DFT results

BaHg2Si2Se7 (space group Pc, No. 7) | PBEsol | theoretical largest energy gap near the Fermi level 1.054 eV | theoretical energy separation between the highest filled and lowest empty states 1.054 eV
Te2GeO6 (space group P2_1/c, No. 14) | LAK | theoretical largest energy gap near the Fermi level 4.417 eV | theoretical energy separation between the highest filled and lowest empty states 4.417 eV
Mg3S2Se (space group P3m1) | HSE06 | theoretical largest energy gap near the Fermi level 3.788 eV | theoretical energy separation between the highest filled and lowest empty states 3.788 eV
GeSiO4 (space group P-42_1m, No. 113) | PBE0@PBE | theoretical largest energy gap near the Fermi level 5.482 eV | theoretical energy separation between the highest filled and lowest empty states 5.482 eV
Na2MoO4 (space group Fd-3m), neutral O vacancy, 28-atom cell | PBEsol | theoretical largest energy gap near the Fermi level 2.643 eV | theoretical energy separation between the highest filled and lowest empty states 1.420 eV [expt.: undoped Na2MoO4 (Fd-3m): optical gap 4.57 eV (absorption edge from [F(R)hv]^2 plot, UV-Vis diffuse reflectance)]
InGaAl2N4 (space group Pmm2, No. 25) | PBE | theoretical largest energy gap near the Fermi level 1.779 eV | theoretical energy separation between the highest filled and lowest empty states 1.779 eV
GaAlTe2, sheet, in-plane strain εxx = εyy = -0.8% | HSEsol | theoretical largest energy gap near the Fermi level 2.449 eV | theoretical energy separation between the highest filled and lowest empty states 2.449 eV
In2GaAlN4 (space group Pm, No. 6), Cd-on-Al substitution (Cd_Al), 1-in-4 replacement | AM05 | theoretical largest energy gap near the Fermi level 0.656 eV | theoretical energy separation between the highest filled and lowest empty states 0.000 eV
Sc2YInAl2N6 (space group P1, No. 1), C-on-N substitution (C_N) (site 2 of 6), x_C = 8.33% | HSE03 | theoretical largest energy gap near the Fermi level 1.715 eV | theoretical energy separation between the highest filled and lowest empty states 1.259 eV | net spin magnetisation per cell 1 μB | maximum local spin moment 0.408 μB
TiPI (space group P3m1), Se substituting for P, 1 in 9 | r2SCAN | theoretical largest energy gap near the Fermi level 0.770 eV | theoretical energy separation between the highest filled and lowest empty states 0.000 eV
InGaAl2P4 (space group P3m1, No. 156), neutral vacant P site (Vac_P) (next to 3 Al and 1 Ga), cell size N_atoms = 32 | HSE06 | theoretical largest energy gap near the Fermi level 0.612 eV | theoretical energy separation between the highest filled and lowest empty states 0.000 eV
inverse perovskite lithium barium fluoride, neutral native F interstitial (F_i), cell size N_atoms = 40 | LAK | theoretical largest energy gap near the Fermi level 5.281 eV | theoretical energy separation between the highest filled and lowest empty states 1.538 eV [expt.: undoped LiBaF3 (Pm-3m): band gap 9.8 eV]
gallium(III) phosphide (space group R-3m, No. 166), neutral Ga antisite on the P site (Ga_P), cell size N_atoms = 28 | LDA | theoretical largest energy gap near the Fermi level 0.355 eV | theoretical energy separation between the highest filled and lowest empty states 0.000 eV [expt.: undoped GaP (phase not stated): band gap 2.32 eV (77 K, indirect)]
InGa5P6 (space group P3m1, No. 156) | HSE06@PBE | theoretical largest energy gap near the Fermi level 1.688 eV | theoretical energy separation between the highest filled and lowest empty states 1.688 eV
SrCu2O2 (space group I41/amd) | PBE | theoretical largest energy gap near the Fermi level 1.800 eV | theoretical energy separation between the highest filled and lowest empty states 1.800 eV [expt.: band gap 3.3 eV]
Ga4P3As (space group R3m), Sn substituting for P (site 1 of 3), 1 in 12 | LDA (remark: doubtful: the moment doesn't fit the electron count, so bands are partly filled on this k-mesh) | theoretical largest energy gap near the Fermi level 0.258 eV | theoretical energy separation between the highest filled and lowest empty states 0.000 eV [expt.: GaP0.75As0.25 (alloy, F-43m): band gap 2.12 eV (300 K, indirect, single-crystal epitaxial film, optical measurement)]
RbSn2AsBr2 (space group P-6m2, No. 187), Te-on-Br substitution (Te_Br), 1-in-8 replacement | HSE06 (remark: doubtful) | theoretical largest energy gap near the Fermi level 0.291 eV | net spin magnetisation per cell 0.500 μB | maximum local spin moment 0.061 μB
YLuSi2O7 (space group C2, No. 5) | PBEsol | theoretical largest energy gap near the Fermi level 4.735 eV | theoretical energy separation between the highest filled and lowest empty states 4.735 eV
Cd3Se2Te (space group P6_3mc, No. 186) | HSE06@PBE | theoretical largest energy gap near the Fermi level 0.826 eV | theoretical energy separation between the highest filled and lowest empty states 0.826 eV
tetragonal tungsten(VI) oxide (space group P4/nmm, No. 129), neutral vacant W site (Vac_W), cell size N_atoms = 32 | HSE06 | theoretical largest energy gap near the Fermi level 0.546 eV | theoretical energy separation between the highest filled and lowest empty states 0.000 eV | net spin magnetisation per cell 4 μB | maximum local spin moment 2.201 μB [expt.: undoped WO3 (P21/c): band gap 2.68 eV (bulk)]
Mg2SSe (space group R-3m, No. 166) | r2SCAN+rVV10 | theoretical largest energy gap near the Fermi level 2.530 eV | theoretical energy separation between the highest filled and lowest empty states 2.530 eV
In2AlN3 (space group Cmc2_1, No. 36) | PBE0@PBE | theoretical largest energy gap near the Fermi level 2.657 eV | theoretical energy separation between the highest filled and lowest empty states 2.657 eV
tantala (space group Pbam, No. 55), Nb-on-Ta substitution (Nb_Ta), 1-in-8 replacement | HSE06 | theoretical largest energy gap near the Fermi level 4.396 eV | theoretical energy separation between the highest filled and lowest empty states 4.396 eV [expt.: undoped Ta2O5 (phase not stated): band gap 3.9 eV]
ZrSi5N8 (space group I-4, No. 82) | HSE06@PBE | theoretical largest energy gap near the Fermi level 4.789 eV | theoretical energy separation between the highest filled and lowest empty states 4.789 eV